DFT results

When ZrO2 (P42/nmc) (-0.5% uniaxial strain along [110]) is calculated with rigid-ion Morse (force field) (remark: doubtful), the energy relative to the unstrained structure is 0.551 meV per atom and the stress along the uniaxial loading direction (positive for tension) is -3.233 GPa.

When YNbO4 (β-fergusonite, C2/c) at ambient pressure is measured, the density is 5.57 g/cm³ (calculated from cell). When yttrium niobate (No. 65) (at 4.5 GPa) is calculated with PBEsol, the lattice parameter a is 6.841 Å, the lattice constant b is 7.008 Å, the c-axis length is 3.199 Å, the calculated density is 5.322 g/cm3, the mean nearest-neighbor separation is 2.006 Å and the minimum distance from O to its nearest neighbors is 1.927 Å.

When LaRhSi$_{3}$ (No. 107) (+3.6% shear strain between [100] and [001]) is calculated with PET-MAD-S 1.6 (machine-learned potential), the energy relative to the unstrained structure is 4.937 meV per atom and the τ is 2.422 GPa.

When MgMnTe2 (P-3m1) is calculated with SCAN (remark: not the ground state; doubtful: it includes the strain energy of another functional's geometry), the ΔH$_{f}$ is -0.67 eV/atom.

We ran PBE on Co$_{2}$PbV (No. 225) and found that its calculated density is 10.87 g/cm3, its mean nearest-neighbor separation is 2.652 Å, its lattice parameter a is 6.125 Å and its avg. NN distance at the Co site (8 neighbors) is 2.652 Å.

We ran PBEsol on ordered Co$_{2}$Si$_{0.75}$Ge$_{0.25}$ (No. 6) (-2% uniaxial strain along [010]) and found that its net spin moment is 0.13 μB per atom.

We ran PBE on TiMoCN (P3m1) (+1% uniaxial strain along [0001]) and found that its D(E) averaged from about 0.2 eV below to about 0.2 eV above E$_{F}$ is 0.896 states/eV per atom, its Fermi-surface average of v$_{F}$ is 2.575 10⁵ m/s, its energy relative to the unstrained structure is 1.274 meV per atom and its stress along the uniaxial loading direction (positive for tension) is 3.858 GPa.

We ran HSE06@PBE on MgCdTe2 (P3m1) (at 4 GPa) and found that its calculated band-gap energy is 2.42 eV.

We ran PBE on Co$_{6}$Sb$_{5}$Y$_{3}$ (No. 59) and found that its ΔH$_{f}$ is -0.47 eV/atom.

We ran WC on C$_{2}$MoSi (No. 156) and found that its Fermi-surface average of v$_{F}$ is 3.419 10⁵ m/s.

In the lab, BaZrO3 (Pm-3m) shows a smallest direct gap of 4.86 eV (cubic perovskite, UV-visible transmittance). When cubic barium zirconate (No. 221) (started as P4mm) is calculated with GW (G0W0@PBE), the calculated min. direct gap is 4.852 eV.

When Cd$_{3}$Se$_{2}$Te$_{2}$Zn (No. 35) (+1% biaxial strain in the (010) plane) is calculated with PBE0@PBE, the calculated band-gap energy is 1.90 eV.

Measurements on unstrained Li2AuSb (F-43m) find a volume of 16.71 Å³/atom (diffraction). We ran MACE-MPA-0 (machine-learned potential) on Li2AuSb (F-43m) (+2.4% uniaxial strain along [111]) and found that its atomic volume is 18.2 Å3/atom.

In experiments on V (bcc, Im-3m) at ambient pressure, the melting point is 1919 °C. We ran PBEsol on vanadium (No. 229) (at 1.5 GPa) and found that its D(E) averaged from about 0.2 eV below to about 0.2 eV above E$_{F}$ is 1.695 states/eV per atom, its Fermi-surface average of v$_{F}$ is 4.125 10⁵ m/s and its melting point is 2239 K.

We ran PBEsol on aluminum tantalate (No. 36) (+1.5% biaxial strain in the (001) plane) (remark: doubtful) and found that its hole effective mass m$_{h}$* harmonically averaged over directions is 1.137 m0.

We ran PBE on Ag$_{2}$AlGaSe$_{4}$ (No. 39) and found that its atomic volume is 25.8 Å3/atom.